Calculated properties

Compound; Space group; Case; Theory; Volume per atom [Å³ per atom]; measured
Al₅BN₃Sb₃; Cm, monoclinic; under 3 GPa; r²SCAN; 15.9; -
cubic perovskite TiBaO₃; -; -1.2% axial strain in the [110] direction; r²SCAN; 12.7; unstrained TiBaO3 (Pm-3m): volume 12.87 Å³/atom (diffraction)